antifluorite Mg2Ge
functional: revPBE
elastic stiffness c33: 104 GPa
elastic stiffness c44: 40.1 GPa
elastic stiffness c66: 40.1 GPa
measured: C44 = 47 GPa (single crystal, 298 K, adiabatic)

rock-salt CrN in Fm-3m
functional: PBE+U
remark: without LO-TO splitting
highest-frequency Γ mode without LO–TO splitting: 368 1/cm
measured: CrN (Fm-3m): highest zone-centre phonon = 403 cm⁻¹ (film, 300 K, far-infrared ellipsometry)